How well do first-principles methods describe C18H12CoN2S2 (P21/c)?

### Volume
| source | value | notes |
|---|---|---|
| r2SCAN+rVV10 | 9.74 Å³/atom | calculated |
| expt. | 10.09 Å³/atom | 192 K, diffraction |
| expt. | 9.90 Å³/atom | 112 K, diffraction |
| expt. | 10.03 Å³/atom | 165 K, diffraction |